ordered ScZr₀.₅Ti₀.₅Au₄ [I4/mmm] / HSE06 / volume per atom 18 Å^3/atom
FeMn₂Nb₃ [P4/mmm] / GGA-PBEsol / mean density of states in a window of roughly ±0.2 eV centred on E_F 0.655 states/eV per atom / spin polarization P close to the Fermi level 44.12 % / G_VRH 80.57 GPa / polycrystalline Young's modulus (Hill) 216.7 GPa / elastic modulus C11 404.4 GPa / elastic modulus C12 140.2 GPa
Mo2WAl9 [Fmmm] / PET-OMAD-S (machine-learned potential) / frequency of the lowest Γ-point optical mode (negative values denote imaginary frequencies) 30.63 cm-1
Bi₄Sb₂Se₃ [P-3m1], fixed Bi₄As₂Se₃ cell / r2SCAN+D3(BJ) (remark: without LO-TO splitting) / highest-frequency Γ mode without LO–TO splitting 172 cm-1
Be₃MgS₂Te₂ [R3m] / GGA-PBEsol (remark: without LO-TO splitting) / highest-frequency Γ mode without LO–TO splitting 615 cm-1
Fe4HfSi3 [P4/mmm] / MS-PBEl / volume per atom 11 Å^3/atom
gahnite (Al₂ZnO₄) / GGA-PBEsol / frequency of the lowest Γ-point optical mode (negative values denote imaginary frequencies) 187.5 cm-1
Sn₂RbCsO₃ [R-3m], under 3 GPa / HSE06 / calculated E_g^dir 1.478 eV
Au₄Mn [I4/m] / r2SCAN+SOC / mean density of states in a window of roughly ±0.2 eV centred on E_F 0.290 states/eV per atom / maximum site-projected spin moment 4.212 μB / magnitude of the largest atomic orbital magnetic moment 0.008 μB; vs experimental value: ordered moment = 4.15 μB (for Mn)
BeHgZnSe3 [Imm2], on the lattice of BeHgZnS3 / HSE06 / calculated band gap E_g 2.1 eV
Ni₇Ge [Fm-3m], biaxial ε_∥ = +3.6%, (001) plane / r²SCAN / density 9.041 g/cm³ / mean nearest-neighbor separation 2.475 Å / smallest first-neighbour distance of germanium 2.475 Å / longest center-to-vertex distance in the Ge coordination polyhedron 2.571 Å / out-of-plane strain ε_⊥ for the (001) orientation -4.323 %
ZrTe [P-6m2] / PET-OMAD-S (machine-learned potential) / volume per atom 23 Å^3/atom; vs experimental value: volume = 23.68 Å³/atom (diffraction)
Cu₂YLa [Amm2], fixed LaYPd₂ cell / WC / calculated band gap E_g 0.0 eV
ordered Cd₀.₅Hg₀.₂₅Zn₀.₂₅Se₀.₅S₀.₅ [Pmm2] / GGA-PBEsol / ΔE_f -0.5 eV/atom
Nb₄Ta₄VHf [P-1] / GGA-PBEsol / longitudinal acoustic velocity (polycrystalline average) 4.431 km s⁻¹ / transverse wave speed c_T in a polycrystalline solid 1.966 km s⁻¹ / Θ_D (elastic) 254.4 K
PbSnSSe [R3m], at 3 GPa / SevenNet-0 (machine-learned potential) / volume per atom 26 Å^3/atom
NaCl-type ThN / r²SCAN / calculated band gap E_g 0.0 eV
AlNaS₂ [C2] / r²SCAN / S-site bond length averaged over the 2 nearest neighbours 2.258 Å
FeMoV₂ [Fm-3m], fixed V₂CrFe cell / r²SCAN (remark: without LO-TO splitting) / highest-frequency Γ mode without LO–TO splitting 310 cm-1
half-Heusler PdYSb, biaxial ε_∥ = -3.6%, (001) plane / MS1 / strain energy 35.58 meV per atom / ⟨σ_∥⟩ (tension positive) -7.021 GPa
Pt₃RhIr₂Ti₂ [Fmmm] / HSE06 / compression modulus 293 GPa
Ag₂BaGe₃ [P6/mmm] / HSE06 / calculated band gap E_g 0.0 eV
RhNb [P4/mmm], strained +3.6% in shear between [100] and [001] / vdW-DF-cx / mean density of states in a window of roughly ±0.2 eV centred on E_F 0.824 states/eV per atom / Fermi-surface average of v_F 6.060 10⁵ m/s / strain energy 7.470 meV per atom / shear component of the stress tensor 4.188 GPa
Zn3S2Te [P3m1], -1.5% biaxial strain in the (0001) plane, other dimensions held / HSE06 / calculated band gap E_g 1.3 eV
Mg2YNi2 [I4/mmm] / LDA / mean density of states in a window of roughly ±0.2 eV centred on E_F 0.617 states/eV per atom
ZrBi₂ZnO₆ [R3] / SevenNet-0 (machine-learned potential) / ΔE_f -1.9 eV/atom
CdSe [Fm-3m], biaxial ε_∥ = -2.4%, (110) plane / PET-MAD-S 1.6 (machine-learned potential) / strain energy 9.744 meV per atom / ⟨σ_∥⟩ (tension positive) -2.869 GPa
Ga₅ZnMg₂ [Cmmm] / r²SCAN / ΔE_f 0.0 eV/atom
Al₅P₃BiSb [R3m], strained +3.6% in shear between [1-100] and [0001] / r²SCAN / mean density of states in a window of roughly ±0.2 eV centred on E_F 0.049 states/eV per atom / strain energy 3.117 meV per atom / shear component of the stress tensor 1.130 GPa
Bi₂Ba₄O [I4/mmm] / r²SCAN / calculated band gap E_g 0.9 eV
Na2CsNbO4 [I-42m], -3% biaxial strain in the (001) plane / HISS / volume per atom 17 Å^3/atom
YCd [R-3m] / r²SCAN / a-axis length 5.286 Å / cell parameter along the c axis 6.476 Å / density 6.399 g/cm³ / mean nearest-neighbor separation 3.237 Å / average distance d_avg from Y to the 8 nearest atoms 3.237 Å